Computed values

compound, symmetry, case, method, remark, result, lab value
Na2Li2BaP2, R-3m, -, HSE06, -, calculated lowest direct band-gap energy E_dir 1.906 eV, -
ordered W0.5Mo0.5S2, P-6m2, under biaxial strain of +4.5% in the (0001) plane, vdW-DF3-opt2, -, energy relative to the unstrained structure 57.80 meV/atom; direction-averaged in-plane stress σip (positive for tension) 10.97 GPa, -
Au3Ag, Pmm2, -, EAM (force field), -, V/N 16.9 A^3/atom, -
Hf2RuPd, Fm-3m, -, PBEsol, -, formation energy per atom -0.67 eV per atom, -
In6PAs4Sb, P3m1, -, mTASK, -, calculated VBM–CBM gap 0.00 eV, -
Ru4Zn3NiP4, P-43m, -, HSEsol, doubtful, density of electronic states g(E) within roughly 0.4 eV on either side of the Fermi level 0.413 states/eV per atom, -
BaSrAl2Ga2O8, P-3, -, PET-MAD-S 1.6 (machine-learned potential), -, V/N 14.0 A^3/atom, -
Ta2W2Ti, I4mm, -, PBEsol, -, V/N 16.4 A^3/atom, -
Cd4Zn2SeS3Te2, C2, under biaxial strain of -3% in the (001) plane, PBEsol, without LO-TO splitting, top zone-centre optical mode 295 cm^-1, -
Mg2ScGe, P4/mmm, -, PBEsol, -, V/N 19.0 A^3/atom, -
La2CuAl3, Cm, -, HSE06, without LO-TO splitting, top zone-centre optical mode 314 cm^-1, -
Ca2CdWO6, I4/m, external pressure of 6 GPa, PBEsol, -, V/N 12.2 A^3/atom, -
ordered Ba2Sb0.5P0.5, P4/mmm, -, PBEsol, -, V/N 39.7 A^3/atom, -
Nb2RuAg, P4/mmm, on the lattice of Nb2RuNi, r²SCAN, -, lowest optical-branch frequency at the BZ center (negative for an imaginary mode) 164.5 cm^-1, -
K2Cd2SnTe4, C2/m, -, PBEsol, -, K0 21 GPa, -
PbN3Cl, P2_1/m, "+2.4% strain along [001], no Poisson relaxation", r²SCAN, -, calculated lowest direct band-gap energy E_dir 3.273 eV, -
Cs3ClBr2, P-3m1, -, PBEsol+SOC, -, K0 13 GPa, -
stannite CuZn2InS4, I-42m, "+2.4% uniaxial strain along [110], other dimensions held", r²SCAN, -, calculated VBM–CBM gap 1.07 eV, -
CoSi2, I4/mcm, -, SCAN+rVV10, -, V/N 11.6 A^3/atom, CoSi2 (Fm-3m): volume = 12.87 Å³/atom (diffraction)
BaHBrCl, Pm, under biaxial strain of +0.5% in the (001) plane, MACE-MPA-0 (machine-learned potential), -, V/N 28.3 A^3/atom, -
Ga3PAsSb, Imm2, -, MS0, -, formation energy per atom -0.26 eV per atom, -
NbV2Au3, P4/mmm, -, OFR2, -, calculated VBM–CBM gap 0.00 eV, -
Zr4CuZn, P4/mmm, -, HSE06, -, density of electronic states g(E) within roughly 0.2 eV on either side of the Fermi level 0.643 states/eV per atom, -
AgNiIn3, P3m1, -, r²SCAN, -, V/N 19.8 A^3/atom, -
BaN6, Fddd, -, r2SCAN-L, -, V/N 17.0 A^3/atom, -
Ir2ZnGa, P4/mmm, -, HSE06, -, K0 239 GPa, -
BrF5, Cmc2_1, external pressure of 4.5 GPa, PBEsol+D3(BJ), -, V/N 11.9 A^3/atom, -
ordered Hf0.5Ti0.5Se2, P2/m, under biaxial strain of +1% in the (100) plane, r2SCAN+D3(BJ), without LO-TO splitting, top zone-centre optical mode 269 cm^-1, -
ordered InP0.75As0.25, R3m, -, r²SCAN, -, "lowest optical-branch frequency at the BZ center (negative for an imaginary mode) 40.68 cm^-1; average lattice thermal conductivity at 300 K 33.27 W/mK; c-axis component of the lattice thermal conductivity tensor at 300 K 33.04 W/mK; κl,avg (300 K, no isotope scattering) 33.40 W/mK", -
Cs2KRbCa4Sb4, I4mm, -, HSE06, -, calculated VBM–CBM gap 2.11 eV, -
Pb2Hg4STe5, P3m1, -, r²SCAN, -, calculated VBM–CBM gap 0.00 eV, -
In6N2P2SbAs, P1, -, r²SCAN, -, V/N 23.5 A^3/atom, -